{"formula": "zinc-blende BeSe", "sg": "F-43m", "case": "at the r²SCAN equilibrium geometry", "xc": "HSE06 hybrid DFT", "calculated smallest direct gap [eV]": 5.38, "experiment": "smallest direct gap = 5.5 eV (zincblende, direct gap at zone centre)"}
{"formula": "beta-FeSe", "sg": "P4/nmm", "xc": "r²SCAN0", "remark": "in its own antiferromagnetic order", "magnetic moment [μB/atom]": 0.0}
{"formula": "stannite Cu2ZnGeSe4", "sg": "I-42m", "xc": "LAK", "formation energy [eV per atom]": -0.5}
{"formula": "NaCl-type LiI", "xc": "vdW-DF2", "elastic stiffness coefficient c33 [GPa]": 28.0, "elastic stiffness coefficient c44 [GPa]": 14.3, "elastic stiffness coefficient c66 [GPa]": 14.3, "experiment": "C44 = 13.5 GPa (single crystal, 298 K)"}
{"formula": "wolframite-type MgMoO4", "xc": "PBE0", "static relative permittivity": 15, "experiment": "MgMoO4 (C2/m): static permittivity = 7.07 (ceramic, at microwave frequency)"}
{"formula": "Mg1 O1", "sg": "Fm-3m", "xc": "LAK", "volume [Å3/atom]": 9, "experiment": "volume = 9.34 Å³/atom (diffraction)"}
{"formula": "BaSm2CuO5", "sg": "Pnma", "xc": "DFT (PBEsol)", "remark": "of the electrons alone, at long wavelengths", "refraction index": 2.71, "double refraction": 0.679}
{"formula": "FeGa3", "sg": "P42/mnm", "xc": "optB88-vdW", "formation energy [eV per atom]": -0.2, "experiment": "formation enthalpy = -99.2 kJ/mol (powder, 298 K, direct synthesis calorimetry)"}
{"formula": "Mo2BC", "sg": "Cmcm", "xc": "revTPSS", "compression modulus [GPa]": 337}
{"formula": "La1 Ni1", "sg": "Cmcm", "xc": "vdW-DF-cx", "lattice parameter along the a axis [Å]": 3.790, "unit-cell parameter b [Å]": 10.645, "unit-cell parameter c [Å]": 4.320, "experiment": "a = 3.907, b = 10.81, c = 4.396 Å (on the paper's own axes)"}
{"formula": "scheelite SrWO4", "xc": "r2SCAN meta-GGA", "lattice parameter along the a axis [Å]": 5.433, "unit-cell parameter c [Å]": 11.935, "experiment": "a = 5.419, c = 11.955 Å (scheelite, 303 K, X-ray powder diffraction)"}
{"formula": "Ir1 Zr1", "sg": "Pm-3m", "xc": "vdW-DF-cx", "lattice parameter along the a axis [Å]": 3.273, "experiment": "a = 3.318 Å (diffraction)"}
{"formula": "orthorhombic SrPbO3", "sg": "Pnma", "xc": "DFT (PBE)", "volume [Å3/atom]": 15, "experiment": "volume = 14.54 Å³/atom (diffraction)"}
{"formula": "rock-salt RbI", "sg": "Fm-3m", "xc": "r²SCAN+rVV10", "high-frequency dielectric constant": 2.72, "experiment": "electronic permittivity = 2.6"}
{"formula": "Co2 Ge1 Mn1", "sg": "Fm-3m", "xc": "revPBE+D3", "lattice parameter along the a axis [Å]": 5.658, "experiment": "a = 5.743 Å (L2_1 Heusler, bulk)"}
{"formula": "In1 La4 S9 Sb1", "sg": "P41212", "xc": "RPBE", "lattice parameter along the a axis [Å]": 10.569, "unit-cell parameter c [Å]": 28.709, "experiment": "a = 10.273, c = 28.312 Å (293 K, diffraction)"}